[DFT (PBEsol)] BeHgS4Zn2 (R3m), uniaxial strain ε = -0.75% along [1-100]: average volume per atom = 19.2 A^3/atom
[DFT (PBEsol)] Li4SSe3Sn2Te2 (P1) (remark: doubtful): average volume per atom = 26.6 A^3/atom
[MACE-MPA-0 (machine-learned potential)] Cr3Ga (Fm-3m): average volume per atom = 12.6 A^3/atom; vs expt.: Cr3Ga (Pm-3n): volume 12.58 Å³/atom (diffraction)
[DFT (PBEsol)] CaCd2Se4Zn (R3m), at 2 gigapascals: average volume per atom = 26.9 A^3/atom